Simulation summary

AM05+SOC run on rock-salt GaN (Fm-3m) finished: calculated energy gap = 0.56 eV [experimental value: GaN (cubic): band gap = 3.28 eV (direct, extrapolated to 0 K)]
RPBE run on hexagonal diamond (carbon), (0001) plane strained biaxially by +0.8% finished: volume = 5.9 Å3/atom [experimental value: unstrained C (P63/mmc): volume = 5.56 Å³/atom (diffraction)]
GGA-PBE run on Sc₂PbB₂O₇ (#155), [0001] axis strained uniaxially by +2% finished: calculated energy gap = 4.05 eV
rVV10 run on Cu2Sb (P4/nmm) finished: volume = 17.2 Å3/atom [experimental value: volume = 16.28 Å³/atom (diffraction)]
GGA-PBEsol run on hcp yttrium, (0001)-plane biaxial strain: +2.4%, cell clamped out of plane finished: lowest q = 0 optical phonon frequency ν_opt (minus sign if imaginary) = 92.33 cm⁻¹
PBE+D3(BJ) run on silicon dioxide (SiO₂) (#180), at a pressure of 2.5 GPa finished: CBM effective mass = 0.53 m_e [experimental value: SiO2 (amorphous): electron mass = 0.5 m_e (film, tunnelling effective mass, thermally grown thin oxide, Fowler-Nordheim tunnelling)]
PW91 run on VSe2, sheet finished: calculated energy gap = 0.00 eV
GGA-PBEsol run on Ga₃In₅ (#12) finished: formation enthalpy = 0.05 eV per atom
HSE06 hybrid DFT run on Bi₂TeSe (#156), (0001) plane strained biaxially by +2.25% (remark: doubtful: the gap is so narrow that the bands may be crossed or inverted) finished: calculated energy gap = 0.11 eV
GW (G0W0@PBE) run on TeSe (#154) finished: calculated direct gap Eg,dir = 0.414 eV [experimental value: Se0.5Te0.5 (alloy, P3121): optical gap = 0.75 eV (approximate, nominal composition, optical absorption)]
SevenNet-0 (machine-learned potential) run on SnIn₆Au₂ (#164) finished: volume = 27.1 Å3/atom
GGA-PBEsol run on Al₂NiTi (#26), (100) plane strained biaxially by +3% finished: calculated energy gap = 0.00 eV
revPBE run on germanium diiodide (GeI₂), two-dimensional structure finished: electron affinity χ = 3.87 eV
GW (G0W0@PBEsol) run on AlInSc₂N₄ (#8) finished: calculated energy gap = 2.42 eV
rVV10 run on MoW₃O₈ (#187) finished: lowest q = 0 optical phonon frequency ν_opt (minus sign if imaginary) = 16.30 cm⁻¹
Stillinger-Weber (force field) run on CdHgTe2 (P3m1) finished: shear modulus (VRH average) = 17.09 GPa, Young's modulus E in the Hill approximation = 45.20 GPa, elastic modulus C11 = 66.61 GPa, elastic modulus C12 = 31.94 GPa, elastic modulus C13 = 28.80 GPa, elastic modulus C33 = 69.58 GPa
GGA-PBEsol run on In₄Ag₃Au (#156) finished: electronic density of states near the Fermi level (within about 0.2 eV) = 0.323 states/eV per atom
MACE-MPA-0 (machine-learned potential) run on rutile vanadium dioxide (#136), (001) plane strained biaxially by +2% finished: volume = 10.5 Å3/atom [experimental value: unstrained VO2 (P42/mnm): volume = 9.77 Å³/atom (diffraction)]
GGA-PBE run on MoTi₃Si₄ (#6), [010] axis strained uniaxially by +1% finished: electronic density of states near the Fermi level (within about 0.2 eV) = 0.628 states/eV per atom, elastic strain energy = 0.792 meV atom⁻¹, uniaxial stress (tension positive) = 1.638 GPa
PBE0@PBE run on hafnium nitride bromide (HfNBr) (#59) finished: calculated direct gap Eg,dir = 3.979 eV
GGA-PBE run on HfTa3C2N2 (P3m1) finished: lattice constant a = 3.085 Å, lattice constant c = 11.36 Å, calculated density = 13.71 g/cm3, avg. NN distance rNN = 2.266 Å
LAK run on Sc4Te3Se3, sheet finished: electron affinity χ = 4.68 eV
PET-OMAD-S (machine-learned potential) run on InGaAs2 (P3m1) finished: volume = 25.5 Å3/atom
HSE06 hybrid DFT run on germanium monotelluride (GeTe), two-dimensional structure finished: calculated energy gap = 1.16 eV
PBE+D3(BJ) run on Sb₄SSe₂Te₃ (#8) finished: shortest Se nearest-neighbour distance = 2.790 Å, maximum first-shell bond length around selenium = 2.997 Å
PBE+rVV10L run on NbLaPb₂O₆ (#225) finished: CBM effective mass = 0.28 m_e
rSCAN run on In₇Ag₄Sb (#160) finished: electronic density of states near the Fermi level (within about 0.4 eV) = 0.355 states/eV per atom
r2SCAN meta-GGA run on Mg₃YSi₂ (#191), at a pressure of 0.5 GPa finished: electronic density of states near the Fermi level (within about 0.2 eV) = 0.423 states/eV per atom
rev-vdW-DF2 run on Sr₂Rb₂Cl₃I₃ (#47) finished: CBM effective mass = 0.38 m_e
PBE+rVV10L run on Hf₅Si₃ (#193) finished: electronic density of states near the Fermi level (within about 0.4 eV) = 0.476 states/eV per atom
PBE+D3(BJ) run on Hf₃S₄Se₂ (#164), (0001) plane strained biaxially by +0.5% finished: strain along the (0001) plane normal = -0.196 %
MEAM (force field) run on Ni₅Mn₃ (#229) finished: lowest q = 0 optical phonon frequency ν_opt (minus sign if imaginary) = -87.05 cm⁻¹